Calculated properties

crystal  space group  functional  remark  atomic volume [Å³/atom]  lab value
InAl2GaP3As  Pm  GGA-PBEsol  -  22  -
GaCa5  P4/mmm, no. 123  PET-MAD-S 1.6 (machine-learned potential)  -  36  -
Ga3Ba2Ge  P6/mmm, no. 191  HSE  -  28  -
NaGe6  Cmcm, no. 63  LDA  -  21  -
LaPt6Sb  P4/mmm  GGA-PBEsol  -  17  -
Zn4FeSc5  P4/mmm, no. 123  SevenNet-l3i5 (machine-learned potential)  -  18  -
MoTa3N4  P2/m, no. 10  r²SCAN  -  11  -
Bi3Sn6In6Cu8Sb  Pm, no. 6  MACE-MPA-0 (machine-learned potential)  -  24  -
strontium molybdate  P21/c, no. 14  PET-OMAD-S (machine-learned potential)  -  15  SrMoO4 (I41/a): volume = 14.71 Å³/atom (diffraction)
MoCu2Br6  R-3, no. 148  r2SCAN+rVV10  -  25  -
ordered MgHf0.25Zr0.75RhGa  P-43m, no. 215  GGA-PBEsol  -  17  -
AuRhZr  I4mm, no. 107  GGA-PBEsol  -  17  -
ZrCo6Si6  P6/mmm  GGA-PBEsol  -  12  -
Ru3CoNi2Si4  P2/m, no. 10  r²SCAN  -  13  -
ordered SrS0.8Se0.2  C2/m, no. 12  MACE-MPA-0 (machine-learned potential)  -  29  -
Pt8W  I4/mmm, no. 139  GGA-PBEsol  -  15  -
Zn2Fe  I41/amd, no. 141  r²SCAN  -  13  -
spinel magnesium gallate  -  HSE  -  10  -
InAl3Ga2PAs5  Cm  WC  -  24  -
LaNiCuSi2  P4/nmm  PET-OMat-S (machine-learned potential)  -  17  -
Sc3Au2Al4  C2/m  MACE-MPA-0 (machine-learned potential)  -  18  -
AlZn2SrSi  I4mm, no. 107  PET-MAD-S 1.6 (machine-learned potential)  -  20  -
Ni2KSe2  I4/mmm, no. 139  HSE  doubtful: it relaxed to a cell whose proportions differ from the given one's by over 8%  21  volume = 20.49 Å³/atom (300 K, diffraction)
HfPtZn  P21/m  GGA-PBEsol  -  17  -
ZrCo2Ge2  Fmmm, no. 69  HSE  -  14  -
Pd3Au3Ag3InSn5  R3  GGA-PBEsol  -  20  -
Cs2GeF2Cl4  I4/mmm, no. 139  PET-MAD-S 1.6 (machine-learned potential)  -  28  -
Pd2CuPt3Rh3Ti3  P-1, no. 2  GGA-PBEsol  -  14  -
FeTi2Si2  P4/mbm  GGA-PBEsol  -  14  -
Nb2TaHfC4  R3m, no. 160  GGA-PBEsol  -  11  -
silver zinc tin sulfide  Pmc21, no. 26  r²SCAN  -  23  -
Ni2Pt9Cu3W2  Fmm2, no. 42  GGA-PBEsol  -  14  -